crystal	space group	theory	result	experiment
SrLi₂NF	Cmcm	hybrid DFT (HSE06)	computed minimum direct band gap 2.08 eV	-
tungsten trioxide (WO₃)	R3̄c	DFT (r2SCAN)	heat of formation -2.25 eV/atom	WO3 (P21/c): formation enthalpy = -842.9 kJ/mol, or -2.184 eV/atom
Nb₂CaSrO₆	Pmn2₁	r²SCAN, for the best-conducting or the mean polarisation	energy of the lowest-lying plasmon mode for the most conducting or the mean polarization 2.14 eV	-
WTlCsO₄	P1̄	DFT (r2SCAN)	optical dielectric constant 3.40; frequency of the lowest Γ-point optical mode 29 1/cm; highest optical phonon frequency for q → 0 including the nonanalytic term 926 1/cm	-
rubidium auride (RbAu)	Cmcm	DFT (r2SCAN)	total magnetic moment per atom 0.00 μ_B/atom	-
fluorite-type niobium dihydride	Fm3̄m	anisotropic Eliashberg theory in PBEsol	superconducting critical temperature Tc (anisotropic Migdal–Eliashberg) 0.6 K	-
CaCN₃H₃	P6̄	r²SCAN+rVV10	V/N 9.8 Å³ per atom	-
NiTiSi	F4̄3m	DFT (r2SCAN)	V/N 14.2 Å³ per atom	NiTiSi (Pnma): volume = 13.19 Å³/atom (diffraction)